Crystal & Symmetry & System & Theory & Result & experiment \\
\hline
triclinic Ga₂AlTe₄ & P1, triclinic & - & PET-OMat-S (machine-learned potential) & GH 11.06 GPa; Young's modulus (Voigt–Reuss–Hill average) 28.59 GPa; maximum zone-centre phonon frequency ω_max of the modelled cell 306.6 1/cm; configurational energy (I4̄2m ordering taken as zero) 6.791 meV per atom; ν (Hill average) 0.292; longitudinal sound velocity vl (polycrystalline) 2.812 km/s & - \\
orthorhombic CaCu₃O₄ & Cmmm, orthorhombic & [010] axis strained by -1.5%, remaining dimensions unchanged & r²SCAN+D3(BJ) & largest on-site spin moment 0.570 Bohr magnetons & - \\
vacancy-ordered double perovskite Rb₂SnCl₆ & - & - & PET-OMat-S (machine-learned potential) & cell volume per atom 31.7 Å^3/atom & volume 28.94 Å³/atom (diffraction) \\
tetragonal Au₅Cu₃ & P4/mmm, tetragonal & - & MACE-MPA-0 (machine-learned potential) & GH 28.02 GPa; Young's modulus (Voigt–Reuss–Hill average) 78.48 GPa; elastic stiffness constant C11 166.1 GPa; elastic stiffness constant C12 107.5 GPa; elastic stiffness constant C13 123.5 GPa; elastic stiffness constant C33 141.8 GPa & - \\